Calculated properties

r2SCAN+D3 run on matlockite-type PbBrF finished: a = 4.171 Å, length of lattice vector c = 7.604 Å [measured: a = 4.18, c = 7.59 Å (PbFCl type)]
B3LYP run on B2 TlCl finished: a = 3.976 Å [measured: a = 3.85 Å (CsCl type, X-ray diffraction)]
MS2 run on fluorite-type HgF2 finished: a = 5.550 Å [measured: a = 5.537 Å]
DFT-r2SCAN run on bixbyite-type Tm2S3 finished: a = 12.487 Å [measured: a = 12.489 Å (diffraction)]
DFT-HSE06 run on GdPd [Cmcm] finished: a = 3.783 Å, cell parameter along the b axis = 10.524 Å, length of lattice vector c = 4.650 Å [measured: a = 3.736, b = 10.55, c = 4.548 Å (diffraction, on the paper's own axes)]
PBE+D3 run on CsAg5Te3 [P4_2/mnm] finished: a = 14.520 Å, length of lattice vector c = 4.516 Å [measured: a = 14.672, c = 4.601 Å (diffraction)]
LAK run on CsYZnSe3 [Cmcm] finished: a = 4.211 Å, cell parameter along the b axis = 16.113 Å, length of lattice vector c = 11.093 Å [measured: a = 4.141, b = 15.815, c = 10.928 Å (153 K, diffraction, on the paper's own axes)]
DFT-PBEsol run on NaTl-type LiAl finished: a = 6.319 Å [measured: a = 6.37 Å (δ, cubic)]
DFT-r2SCAN run on HgIn2Te4 [I-42m] finished: a = 6.266 Å, length of lattice vector c = 12.840 Å [measured: a = 6.186, c = 12.37 Å (defect stannite)]
B3LYP run on stannite Cu2CoSnS4 finished: a = 5.499 Å, length of lattice vector c = 11.071 Å [measured: a = 5.399 Å (tetragonal)]
DFT-r2SCAN run on Bi3O4Cl [C2/c] finished: a = 19.464 Å, cell parameter along the b axis = 5.690 Å, length of lattice vector c = 5.731 Å
vdW-DF2 run on D022 TiAl3 [I4/mmm] finished: a = 3.871 Å, length of lattice vector c = 8.711 Å [measured: a = 3.848, c = 8.596 Å]
vdW-DF3-opt2 run on Sc5Si3 [P6_3/mcm] finished: a = 7.850 Å, length of lattice vector c = 5.776 Å [measured: a = 7.861, c = 5.812 Å (cell quoted from ICSD entry 23932)]
RPBE run on InF3 [R-3c] finished: a = 5.761 Å, length of lattice vector c = 14.683 Å [measured: a = 5.41, c = 14.377 Å (diffraction)]
DFT-r2SCAN run on double perovskite Ba2MgWO6 [Fm-3m] finished: a = 8.113 Å [measured: a = 8.112 Å (single crystal, 300 K, single-crystal X-ray diffraction)]
PBE0 run on CsCl-type ScAu finished: a = 3.392 Å [measured: a = 3.37 Å (diffraction)]
OFR2 run on CeRhAs [Pnma] finished: a = 7.548 Å, cell parameter along the b axis = 4.384 Å, length of lattice vector c = 7.147 Å [measured: a = 7.535, b = 4.308, c = 7.365 Å (on the paper's own axes)]
OFR2 run on chalcopyrite CuAlS2 finished: a = 5.270 Å, length of lattice vector c = 10.453 Å [measured: a = 5.323, c = 10.44 Å (chalcopyrite, 298 K)]
rev-vdW-DF2 run on Pd2MnSn [Fm-3m] finished: a = 6.376 Å [measured: a = 6.38 Å (L21, 298 K)]
r2SCAN0 run on orthorhombic YFeO3 finished: a = 5.561 Å, cell parameter along the b axis = 7.579 Å, length of lattice vector c = 5.260 Å [measured: a = 5.603, b = 7.641, c = 5.296 Å (powder XRD, on the paper's own axes)]
rVV10 run on MoB-type WB finished: a = 3.156 Å, length of lattice vector c = 17.079 Å [measured: a = 3.115, c = 16.93 Å (α, MoB type)]
DFT-HSE06 run on Na2SO3 [P-3] finished: a = 5.473 Å, length of lattice vector c = 6.148 Å [measured: a = 5.459, c = 6.179 Å (single crystal, X-ray diffraction)]
revPBE run on monoclinic LiBO2 finished: a = 5.707 Å, cell parameter along the b axis = 4.421 Å, length of lattice vector c = 6.933 Å, beta = 108.56 deg [measured: a = 5.853, b = 4.346 Å (monoclinic, infinite BO2 chains, single crystal, P2_1/c setting, single-crystal XRD, on the paper's own axes)]
RPBE run on Tm2CdS4 thiospinel finished: a = 11.306 Å [measured: a = 11.085 Å (experimental value from ICSD)]